r²SCAN+rVV10 gives ordered HgGeP1.5As0.5 (space group C2) a mean atomic volume of 22.8 A^3/atom.
AM05 predicts that TiVSi2C4 (space group Pm) has a mean atomic volume of 11.3 A^3/atom.
r2SCAN gives ordered Li2Te0.5Se0.5S2 (space group C2/m) a mean atomic volume of 19.2 A^3/atom.
r2SCAN gives Lu3ScB8 (space group P6/mmm) a mean atomic volume of 10.9 A^3/atom.
HSE06 predicts that indium(III) antimonide-IV (space group Cmcm) (-1.2% uniaxial strain along [001]) has a mean atomic volume of 27.8 A^3/atom. In experiments on unstrained InSb (F-43m), the volume is 33.85 Å³/atom (diffraction).
r2SCAN gives MgSO4 (space group Pmn21) a mean atomic volume of 10.6 A^3/atom. Experiment gives MgSO4 (Pnma) a volume of 11.39 Å³/atom (300 K, diffraction).
PBEsol predicts that MgCd2SeSTe (space group Cm) (+2% biaxial strain in the (001) plane) has a mean atomic volume of 28.6 A^3/atom.
r2SCAN gives Cs2RuBr6 (space group Fm-3m) a mean atomic volume of 34.5 A^3/atom.
PET-MAD-S 1.6 (machine-learned potential) predicts that CsRbLiAlH6 (space group P3m1) has a mean atomic volume of 15.5 A^3/atom.
PET-OMat-S (machine-learned potential) gives TaWTi2C4 (space group Pmm2) a mean atomic volume of 10.9 A^3/atom.
r²SCANh gives Ag2HgHfSTe3 (space group Cm) a mean atomic volume of 31.2 A^3/atom.
PBEsol predicts that Y6C3Se2S (space group C2/m) (+1% biaxial strain in the (001) plane) has a mean atomic volume of 19.4 A^3/atom.
PBEsol predicts that 2H beta-CuCNS (+0.5% biaxial strain in the (10-10) plane) has a mean atomic volume of 16.7 A^3/atom. Experimentally, unstrained CuCNS (Pbca) has a volume of 16.53 Å³/atom (diffraction).
HSE06 gives CaAgMgSi2 (space group I-4m2) a mean atomic volume of 20.0 A^3/atom.
PBEsol predicts that Al4BNPAs3 (space group Cm) has a mean atomic volume of 17.8 A^3/atom.
GAM gives Ti3MgC (space group Pm-3m) a mean atomic volume of 15.3 A^3/atom.
HISS predicts that Hf6PtAl2 (space group P-62m) (-3% biaxial strain in the (11-20) plane) has a mean atomic volume of 19.5 A^3/atom.
PBEsol predicts that platinum monosulfide (space group P42/mmc) (-3% biaxial strain in the (100) plane) has a mean atomic volume of 17.7 A^3/atom. In the lab, unstrained PtS (P42/mmc) shows a volume of 18.36 Å³/atom (diffraction).
PBEsol predicts that Co2ZnSn (space group Fm-3m) (+1.6% biaxial strain in the (110) plane) has a mean atomic volume of 13.1 A^3/atom.
r2SCAN gives HfZn3 (space group Pm-3m) a mean atomic volume of 16.0 A^3/atom.
PBEsol gives CdTl2Cl2 (space group I4/mmm) a mean atomic volume of 34.0 A^3/atom.
r2SCAN predicts that Eu2FeH6 (space group Fm-3m) (-1% biaxial strain in the (001) plane) has a mean atomic volume of 10.5 A^3/atom.
r2SCAN predicts that ordered PbCdS1.5Te0.5 (space group Pm) (+1.5% uniaxial strain along [010]) has a mean atomic volume of 30.5 A^3/atom.
r2SCAN gives Sn2GeSi (space group Pmm2) a mean atomic volume of 27.9 A^3/atom.
MACE-MPA-0 (machine-learned potential) predicts that ordered Cd0.5Hg0.25Zn0.25Se0.5S0.5 (space group Pmm2) has a mean atomic volume of 26.7 A^3/atom.
MACE-MPA-0 (machine-learned potential) predicts that Al3Rh3NiPd2Zn3 (space group Imm2) has a mean atomic volume of 13.7 A^3/atom.
r2SCAN gives FeCoNi2 (space group P4/mmm) (-1% biaxial strain in the (001) plane) a mean atomic volume of 10.7 A^3/atom.
r²SCAN+SOC predicts that Ta8AlGaGe2 (space group P422) (+2.4% biaxial strain in the (001) plane) has a mean atomic volume of 17.3 A^3/atom.
HSE06 predicts that ZnHfO3 (space group Amm2) has a mean atomic volume of 17.1 A^3/atom.
PET-OMat-S (machine-learned potential) predicts that ordered PbSi0.5Ge1.5 (space group Cm) has a mean atomic volume of 28.9 A^3/atom.
r2SCAN gives Nb2W3C2N3 (space group P-6m2) a mean atomic volume of 10.6 A^3/atom.
HSE06 gives Si3C (space group Imm2) (-1.5% biaxial strain in the (001) plane) a mean atomic volume of 14.5 A^3/atom.